Calculated properties

| compound | space group | functional | remark | net spin moment [μB per atom] | experimental value |
|---|---|---|---|---|---|
| RhSe2Cl7 | P2_1/c | r2SCAN+rVV10 | - | 0.00 | - |
| AgAsO2 | C2 | HSE06 | - | 0.00 | - |
| Heusler Rh2MnGe | Fm-3m | r2SCAN | - | 1.25 | saturation moment per atom = 1.155 μB (saturation magnetisation) |
| Mg2Ge2As3P | C2 | r2SCAN+rVV10 | - | 0.00 | - |
| Na2Ti2Si2O9 | Pbcn | r2SCAN | - | 0.00 | - |
| Mg2VO4 | I4_1/amd | r2SCAN | the magnetic order is undecided | 0.14 | - |
| Ra7Mn6O19 | C2/m | r2SCAN | - | 0.00 | - |
| In2SeS | P3m1 | rev-vdW-DF2 | - | 0.00 | - |
| V5Si3N | P6_3/mcm | r2SCAN | - | 0.00 | - |
| LaSc7Cr8Te8O48 | P-1 | r2SCAN+U | - | 0.00 | - |
| ScPd5Sb | P4/mmm | r2SCAN | - | 0.00 | - |
| Sr2PtAs2 | Cmc2_1 | r2SCAN | - | 0.00 | - |
| Li2PbSiO4 | I-42m | r2SCAN | - | 0.00 | - |
| Cs3In2Br7 | I4/mmm | r2SCAN | - | 0.00 | - |
| NdDy3 | P63/mmc | r2SCAN+rVV10 | 4f moments left out | 0.00 | - |
| AgHg2AlS4 | I-42m | HSE06 | - | 0.00 | - |
| RhIr7 | Fm-3m | r2SCAN | - | 0.00 | - |
| ZrCo4Al | F-43m | r2SCAN | - | 0.90 | - |
| Tb4Pb2C | I4/mmm | r2SCAN | 4f moments left out | 0.00 | - |
| AgAuS2 | C2/m | vdW-DF3-opt2 | - | 0.00 | - |
| AgCu3Al4Se8 | P1 | r2SCAN+rVV10 | - | 0.00 | - |
| scheelite-type yttrium vanadate | I4_1/a | r2SCAN | - | 0.00 | - |
| KSn(SO4)F | P-1 | HSE06 | - | 0.00 | - |
| Cu8MnV7O32 | Cm | r2SCAN+U+rVV10 | the magnetic order is undecided | 0.04 | - |
| Ir2PbSn2 | P63/mmc | r2SCAN | - | 0.00 | - |
| Sr7Mg16MnP16 | Cm | r2SCANh | the magnetic order is undecided | 0.00 | - |
| hexagonal tungsten monocarbide | - | PBEsol | - | 0.00 | - |
| YHf44B90 | Cmmm | r2SCAN | - | 0.00 | - |
| Y3NiTe | C2/m | r2SCAN | the magnetic order is undecided | 0.15 | - |
| BiInSe3 | R3m | r2SCAN | - | 0.00 | - |
| Ba(N3)2 (barium diazide) | P2_1/m | r2SCAN | - | 0.00 | - |
| CaRh6SiAs3 | P-6m2 | r2SCAN | - | 0.00 | - |